Simulation summary

With LDA, we obtain for Pd3Fe (I4/mmm) a bulk modulus of 221 GPa. Experiment gives Pd3Fe (atomically ordered cubic (Cu3Au type), Pm-3m) a bulk modulus of 188 GPa (single crystal, high-pressure single-crystal neutron diffraction).
With PBEsol, we obtain for ordered MgP0.5As1.5 (Cmc21) a bulk modulus of 52 GPa.
Calculations on Cd3Sn3Se5Te (P3m1) with MACE-MPA-0 (machine-learned potential) yield a bulk modulus of 47 GPa.
Calculations on potassium tantalate (KTaO3) (Pm-3m) with r2SCAN yield a bulk modulus of 209 GPa. Experimentally, KTaO3 (Pm-3m) has a bulk modulus of 230 GPa.
With SevenNet-l3i5 (machine-learned potential), we obtain for Co7Mo (P-6m2) a bulk modulus of 194 GPa.
With r2SCAN+rVV10, we obtain for zirconium disulfide (ZrS2) (R-3m) a bulk modulus of 37 GPa. Experiment gives ZrS2 (P-3m1) a bulk modulus of 32.7 GPa (powder, synchrotron XRD without pressure medium).
With MACE-MPA-0 (machine-learned potential), we obtain for NbBiPb2O6 (C2/m) a bulk modulus of 116 GPa.
With r2SCAN, we obtain for RbTlIn2Cl4 (P2/m) a bulk modulus of 21 GPa.
Calculations on Ta4CdC3 (P63/mmc) with PET-OMAD-S (machine-learned potential) yield a bulk modulus of 194 GPa.
Calculations on CdMg2ZnS4 (P3m1) with optPBE-vdW yield a bulk modulus of 57 GPa.
With PET-OMat-S (machine-learned potential), we obtain for CaAgAl4Ge2 (R-3m) a bulk modulus of 62 GPa.
Calculations on SnAl2Te (I-42d) with PBEsol yield a bulk modulus of 45 GPa.
Calculations on SnLa2Br2 (P-3m1) with vdW-DF-C09 yield a bulk modulus of 31 GPa.
Calculations on In4NP2As (Pmm2) with PET-MAD-S 1.6 (machine-learned potential) yield a bulk modulus of 73 GPa.
With PBEsol, we obtain for ordered Mg0.25Cd0.75S0.5Se0.5 (R3m) a bulk modulus of 55 GPa.
Calculations on PAt3 (R-3) with rev-vdW-DF2 yield a bulk modulus of 14 GPa.